Simulation summary

When cubic antiperovskite PbCa3O is calculated with MACE-MPA-0 (machine-learned potential), the longitudinal speed of sound in a polycrystal is 4.706 km/s, the transverse speed of sound in a polycrystal is 2.882 km/s and the elastic Debye temperature is 330.1 K.
We ran PBE on CoZrP [Pnma, no. 62] and found that its formation energy is -1.18 eV per atom.
When FeErGe2O7 [C2/m, no. 12] is calculated with PBE+U, the lattice constant a is 10.81 Å, the lattice constant b is 8.702 Å, the lattice constant c is 6.669 Å and the β of the conventional cell is 116.6 °.
We ran PBEsol on Co3RuSi4 [R3, no. 146] (ε_[1-100] = +1%, uniaxial) and found that its volume is 11.3 Å³ per atom.
We ran PBEsol on Al4PAsSb2 [P3m1, no. 156] (lattice fixed to that of Ga4PAsSb2) and found that its mean distance to the nearest neighbour is 2.490 Å and its mean distance from the Al site to its 4 nearest neighbours is 2.533 Å.
When CdZr4GeC2 [P-6m2, no. 187] (lattice fixed to that of Zr4ZnGeC2) is calculated with PW91, the density of states within about 0.2 eV of the Fermi level is 0.506 states/eV per atom.
When Fe2CoPt3Ni2 [Pmm2] is calculated with EAM (force field), the bulk modulus is 195 GPa.
When an atomically thin sheet of SnHfSe2Te2 is calculated with r2SCAN (remark: doubtful), the work function is 5.31 eV.
We ran LDA on CdSiS2 [P-6m2, no. 187] and found that its bulk modulus is 65 GPa.
We ran PBEsol on ordered InP0.5As0.5 [P-4m2, no. 115] and found that its shear modulus (Hill average) is 28.43 GPa, its Young's modulus (Hill average) is 73.71 GPa, its elastic constant C11 is 104.4 GPa, its elastic constant C12 is 29.31 GPa, its elastic constant C13 is 47.82 GPa and its elastic constant C33 is 84.22 GPa.
We ran PBE on In3PSb2 [Cmmm, no. 65] (remark: doubtful: the cell's symmetry or starting geometry may have kept it from a lower structure) and found that its density is 6.424 g/cm³, its mean distance to the nearest neighbour is 2.899 Å, its lattice constant a is 5.987 Å, its lattice constant b is 17.95 Å and its lattice constant c is 5.956 Å.
We ran PBE on Nb (niobium) [Im-3m, no. 229] and found that its density of states within about 0.2 eV of the Fermi level is 1.532 states/eV per atom and its mean Fermi velocity is 5.543 10⁵ m/s.
We ran PBE on an atomically thin sheet of Sn2GeSe6 (biaxial strain ε∥ = +3%) (remark: without LO-TO splitting) and found that its highest zone-center phonon frequency is 252 cm⁻¹.
When Ta2NiP3F3 [Cm, no. 8] is calculated with PBE+D3(BJ), the density is 6.566 g/cm³, the mean distance to the nearest neighbour is 2.152 Å, the lattice constant a is 13.51 Å, the lattice constant b is 2.719 Å, the lattice constant c is 8.715 Å and the β of the conventional cell is 115.7 °.
When Fe5CoPtCu [P4/mmm] is calculated with PBEsol, the net magnetic moment is 1.86 μB per atom.
We ran PBE on AlInSc2O6 [R3, no. 146] (R3 configuration, 46% heteroatomic pairs) and found that its formation energy is -2.85 eV per atom.
We ran MACE-MPA-0 (machine-learned potential) on HfWO5 [Pm] (+3% biaxial strain in the (100) plane) and found that its volume is 15.2 Å³ per atom.
When Mg2GeO2S2 [Cm] is calculated with PBE+D3(BJ), the theoretical smallest direct gap is 1.041 eV.
We ran PBEsol on C2Si [P3m1, no. 156] and found that its bulk modulus is 249 GPa.
When ordered Zr0.75Ti0.25N [Pm-3m, no. 221] is calculated with PBEsol, the formation energy is -1.91 eV per atom.
In experiments on Ga0.5Al1.5O3 (alloy, R-3c), the band gap is 7.88 eV (film, XPS energy-loss onset). We ran r2SCAN on ordered Ga0.5Al1.5O3 [R3, no. 146] and found that its theoretical smallest direct gap is 5.822 eV.
We ran PBE+U on VTi3CsO9 [Pmn2_1, no. 31] and found that its lattice constant a is 3.813 Å, its lattice constant b is 6.425 Å and its lattice constant c is 14.98 Å.
We ran PBE on Ru5Pt3 [Pmm2] and found that its bulk modulus is 285 GPa.
When AlInAsP [P3m1, no. 156] is calculated with PBE, the formation energy is -0.35 eV per atom.
In the lab, HgSO4 (Pmn21) at ambient pressure shows a volume of 12.65 Å³/atom (diffraction). When HgSO4 (mercuric sulfate) [F-43m, no. 216] (under 2 GPa) is calculated with PBE, the volume is 24.7 Å³ per atom.
When Al2Ni [P-3m1, no. 164] (-2.4% uniaxial deformation along [0001], cell otherwise fixed) is calculated with PET-MAD-S 1.6 (machine-learned potential), the lowest optical phonon at the zone centre (negative if imaginary) is 199.5 cm⁻¹.
When Ag4BaPSb [R3m, no. 160] is calculated with PBE, the theoretical band gap is 0.00 eV.
We ran PBEsol on SnHf2SiO8 [Imm2] and found that its density is 7.828 g/cm³ and its mean distance to the nearest neighbour is 1.908 Å.
When CsCaH3 [Pm-3m] (+2% biaxial strain in the (111) plane, other dimensions held) is calculated with LDA, the hole mass (harmonic mean over directions) is 0.734 m_e, the energy relative to the unstrained cell is 3.026 meV/atom and the mean in-plane stress, positive in tension is 1.303 GPa.
We ran GFN1-xTB (tight binding) on ordered InP0.625As0.375 [Pm, no. 6] and found that its lowest optical phonon at the zone centre (negative if imaginary) is 23.88 cm⁻¹.
When zircon (ZrSiO4) (ε_[001] = +1.5%, uniaxial) is calculated with PBEsol, the hole mass (harmonic mean over directions) is 2.132 m_e, the energy relative to the unstrained cell is 2.619 meV/atom and the uniaxial stress, positive in tension is 5.229 GPa.
When Mg2SeTe [R3m] is calculated with PBEsol (remark: doubtful), the hole mass (harmonic mean over directions) is 0.431 m_e.